* greenockite (CdS), (101̄0) face, thickness t = 18.1 Å: r2SCAN meta-GGA electron affinity χ 4.5 eV; vs lab value: CdS (P63mc): electron affinity = 4.8 eV (single crystal, photoemission)